Simulation summary

| formula | space group | system | functional | computed band-gap energy [eV] | experiment |
|---|---|---|---|---|---|
| monoclinic indium sulphide | #12 | with the lattice vectors of Sn2S3 | HSE06 | 1.5 | unstrained In2S3 (beta, tetragonal, I41/amd): band gap 2.0 eV (single crystal, optical absorption) |